Sr2Cu2ZnO2S2 (I4/mmm): calculated and measured properties

### Lattice constant a
| source | value | notes |
|---|---|---|
| HSE06 | 4.004 Å | calculated |
| r2SCAN | 3.99 Å | calculated |
| expt. | 4.008 Å | powder X-ray diffraction |

### Band gap
| source | value | notes |
|---|---|---|
| r2SCAN | 1.28 eV | calculated |
| HSEsol | 2.31 eV | calculated |
| HLE17 | 2.00 eV | calculated |
| HSE06 | 2.27 eV | calculated |
| LDA+U | 1.96 eV | calculated |
| an optimally tuned hybrid with spin-orbit coupling | 2.69 eV | calculated |
| OFR2 | 0.78 eV | calculated |
| r²SCAN0 | 3.36 eV | calculated |
| vdW-DF-cx | 0.97 eV | calculated |
| mBJ | 1.92 eV | calculated |
| MS2 | 0.84 eV | calculated |
| MS-PBEl | 0.90 eV | calculated |
| PBEsol | 0.71 eV | calculated |
| LDA | 0.67 eV | calculated |
| expt. | 2.5 eV | - |

### Lattice constant c
| source | value | notes |
|---|---|---|
| r2SCAN | 17.77 Å | calculated |
| HSE06 | 17.81 Å | calculated |
| expt. | 17.72 Å | powder X-ray diffraction |